DFT results

CoAl2O4 (Fd-3m) by r²SCAN+rVV10 => largest atomic spin magnetic moment 2.430 μB [experiment: ordered moment = 1.9 μB (spinel, for Co, collinear, along [001])]
rhombohedral BiFeO3, Pb at the Bi position, sublattice concentration 1/6 by DFT (PBE) => total spin magnetic moment of the cell 1.002 μB, largest atomic spin magnetic moment 3.697 μB
AlAsInP(11-20) slab (R3m), t_film = 4.0 Å by DFT-LDA => mean nearest-neighbor separation 2.371 Å, extent of the slab's atomic coordinates along the surface normal 2.825 Å, minimum interatomic distance 2.283 Å
rock-salt PbS (Fm-3m), (001) surface, 11.7 Å film by HSE06 hybrid DFT => E_vac − E_CBM 2.95 eV [experiment: PbS (Fm-3m): electron affinity = 4.6 eV (300 K)]
Ir3V (I4/mmm) by PET-MAD-S 1.6 (machine-learned potential) => volume per atom 13.9 A^3/atom [experiment: Ir3V (Pm-3m): volume = 13.83 Å³/atom (diffraction)]
O5Ta2 (Cmmm), N at the O position (site 1 of 3), sublattice concentration 1/20 by DFT (PBEsol) => total spin magnetic moment of the cell 1 μB, largest atomic spin magnetic moment 0.496 μB
TiW (Pm-3m) by TPSS => DOS within ~0.4 eV of EF 1.426 states/eV per atom
B2 HfRu (Pm-3m), (110) surface, 9.1 Å film by PET-OMAD-S (machine-learned potential) => γ_surf 2.33 J/m²
CaF2-type CoSi2 by PW91 => DOS within ~0.4 eV of EF 0.367 states/eV per atom
elpasolite Cl6Cs2LiY, Tl at the Cs position, sublattice concentration 1/8 by r²SCAN+SOC (remark: doubtful: it includes the strain energy of another functional's geometry) => substitution energy 2.74 eV
FeNiB (Ima2) by MACE-MPA-0 (machine-learned potential) => Voigt–Reuss–Hill shear modulus 118.9 GPa, Young's modulus E in the Hill approximation 305.3 GPa, VRH Poisson's ratio 0.284, vL (polycrystal) 7.115 km s⁻¹, S-wave velocity of the polycrystalline material 3.911 km s⁻¹, ΘD (elastic) 625.7 K
Si2N2O (Cmc21) by PET-OMAD-S (machine-learned potential) => volume per atom 12.0 A^3/atom [experiment: volume = 11.70 Å³/atom (diffraction)]